When C3H3IO2 (Cmce) at ambient pressure is measured, the volume is 13.97 Å³/atom (213 K, diffraction). With r2SCAN+D3(BJ), we obtain for C3H3IO2 in Cmce (at 2 GPa) a mean atomic volume of 11.8 Å3/atom.
With MS2, we obtain for YTiPt₂ in P4/mmm, no. 123 (on the lattice of YHfPt2) an electronic DOS in a window of about ±0.2 eV centered on the Fermi energy of 0.768 states/eV per atom and an average v_F of 3.896 10⁵ m/s.